First-principles data

1. Ni4AgNb (F-43m): DFT (LDA) volume 11.9 Å³ per atom
2. Rb2ZnO2 (I4/mmm): DFT-HSE06 volume 23.7 Å³ per atom [experimental value: Rb2ZnO2 (P21/c): volume 21.15 Å³/atom (diffraction)]
3. 1T-SnSe2 (P-3m1), +4.5% uniaxial strain along [11-20]: rVV10 volume 27.2 Å³ per atom [experimental value: unstrained SnSe2 (P-3m1): volume 25.73 Å³/atom (diffraction)]
4. Al4NbZr (F-43m): DFT-PBEsol volume 16.4 Å³ per atom
5. ZrScPd4Zn6 (I4mm): HSE03 volume 15.9 Å³ per atom
6. Ni2FeMn3 (P4/mmm), ε_biax = -1.5% in the (110) plane: DFT-r2SCAN volume 12.0 Å³ per atom
7. Cu2Ni3La (P6/mmm), ε_biax = +1.2% in the (0001) plane: optB88-vdW volume 15.3 Å³ per atom
8. MnK2Cl5Br (I4mm): DFT-HSE06 volume 27.5 Å³ per atom